Calculated properties

crystal; symmetry; system; functional; remark; top optical phonon [cm-1]; experimental value
ordered Si0.5Ge0.5; Pmma; +1% equibiaxial strain in (010); Tersoff (force field); without LO-TO splitting; 495; Si0.5Ge0.5 (diamond-type random alloy, Fd-3m): highest zone-centre phonon = 490 cm⁻¹ (film, 300 K, Raman scattering)
AlBN2; P-6m2; under 4 GPa; MACE-MPA-0+D3(BJ) (machine-learned potential); without LO-TO splitting; 1263; -
ordered VS1.75Se0.25; R3m; -; SevenNet-l3i5 (machine-learned potential); without LO-TO splitting; 386; -
scandium yttrium gallium nitride Sc2YGaN4; Pmmm; with the lattice vectors of Sc2InGaN4; r2SCAN meta-GGA; without LO-TO splitting; 640; -
niobium ruthenium oxide NbRu3O8; R-3; -; MACE-MPA-0 (machine-learned potential); without LO-TO splitting; 598; -
LaTaO4 (lanthanum tantalate); Cmmm; -; DFT (PBEsol); without LO-TO splitting; 786; LaTaO4 (P21/c): highest zone-centre phonon = 832 cm⁻¹ (polycrystal, 97.5% dense, infrared reflectivity fit)
ZrSi5N8; Pm; -; GFN1-xTB (tight binding); without LO-TO splitting; 948; -
cadmium manganese sulfide Cd3MnS4; Amm2; -; PET-OMat-S (machine-learned potential); without LO-TO splitting; 283; -
InBNP; P3m1; -0.8% equibiaxial strain in (0001); DFT (PBEsol); without LO-TO splitting; 933; -
rutile HfO2; P42/mnm; -; DFT-LDA; "doubtful; without LO-TO splitting"; 807; HfO2 (P21/c): highest zone-centre phonon = 773 cm⁻¹ (Raman scattering)
Y2O3 (yttrium(III) oxide); C2/m; with the lattice vectors of La2O3; DFT (PBEsol); without LO-TO splitting; 419; unstrained Y2O3 (Ia-3): highest zone-centre phonon = 592 cm⁻¹ (powder, Raman)
SnGe7Se8; Cm; -; rVV10; without LO-TO splitting; 209; -
ZnSiN2 (zinc silicon nitride); P3m1; -; DFT (PBE); without LO-TO splitting; 985; -
rubidium lutetium selenide RbLuSe2; R-3m; uniaxial strain ε = -3% along [0001]; DFT (PBE); without LO-TO splitting; 166; -
barium titanium tin oxide Ba2TiSnO6; Fm-3m; +2.4% equibiaxial strain in (001); rigid-ion Morse (force field); without LO-TO splitting; 777; -
CsCNS; Pnma; -; DFT (PBEsol); without LO-TO splitting; 2068; -
Fe6PtAg intermetallic; P4/mmm; -; EAM (force field); without LO-TO splitting; 249; -
Fe5Co2PtNi2 intermetallic; P4/mmm; -; PET-OMat-S (machine-learned potential); without LO-TO splitting; 255; -
elpasolite dipotassium sodium hexafluoroaluminate; -; -2% equibiaxial strain in (111); r2SCAN meta-GGA; without LO-TO splitting; 608; unstrained K2NaAlF6 (Fm-3m): highest zone-centre phonon = 590 cm⁻¹ (infrared band)
SnCsBrI2 perovskite; P4/mmm; -; PET-MAD-S 1.6 (machine-learned potential); without LO-TO splitting; 56; -
ordered Ge0.75Si0.25; P-6m2; uniaxial strain ε = -3% along [0001]; Tersoff (force field); without LO-TO splitting; 447; -
yttrium titanium oxide YTiO3; R-3c; -; SevenNet-0 (machine-learned potential); without LO-TO splitting; 584; YTiO3 (Pnma): highest zone-centre phonon = 650 cm⁻¹ (single crystal, 80 K, polarized Raman scattering)
cadmium mercury zinc selenide Cd5HgZn2Se8; P3m1; -; SevenNet-l3i5+D3(BJ) (machine-learned potential); without LO-TO splitting; 206; -
HfCrN2; P-6m2; -; PET-OMat-S (machine-learned potential); without LO-TO splitting; 603; -
lithium mercury chloride Li6HgCl8; Fm-3m; -; MACE-MPA-0 (machine-learned potential); without LO-TO splitting; 371; -
In3Sn intermetallic; Cmmm; +1.5% equibiaxial strain in (010); DFT (PBE); without LO-TO splitting; 101; -
ordered In0.5Ga0.5Se; I222; -; PET-OMAD-S (machine-learned potential); without LO-TO splitting; 249; -
InAs (indium(III) arsenide); -; -; PET-OMat-S (machine-learned potential); without LO-TO splitting; 199; highest zone-centre phonon = 215 cm⁻¹ (polycrystal, far-infrared reflectivity)
BiSb (bismuth antimonide); R3m; -; DFT-LDA; without LO-TO splitting; 116; -
CdCaAsI; P-6m2; -; DFT (PBE); without LO-TO splitting; 215; -
WTiO4; Pmn21; -; PET-MAD-S 1.6 (machine-learned potential); without LO-TO splitting; 713; -
rutile (titania); -; -1.5% equibiaxial strain in (110); DFT-LDA; without LO-TO splitting; 848; unstrained TiO2 (rutile, P42/mnm): highest zone-centre phonon = 826 cm⁻¹ (B2g, highest Raman-active mode)